Compound	Symmetry	Case	Method	Result	lab value
stannous telluride (SnTe)	#62	-	DFT-HSE06	calculated minimum direct energy gap 0.987 eV	SnTe (rock salt, Fm-3m): band gap = 0.18 eV
LuYCl2Br4	#5	-0.75% (001) biaxial strain	HSE06+D3	calculated minimum direct energy gap 5.382 eV; E_strained − E_unstrained 0.453 meV atom⁻¹; ⟨σ∥⟩ (tension positive) -0.304 GPa	-
W2Se3Te	#187	-	DFT-HSE06	calculated minimum direct energy gap 1.215 eV	-
disilver oxide (Ag2O)	#227	-	r2SCAN+rVV10	calculated minimum direct energy gap 1.073 eV	Ag2O (Pn-3m): band gap = 1.4 eV (direct, approximate)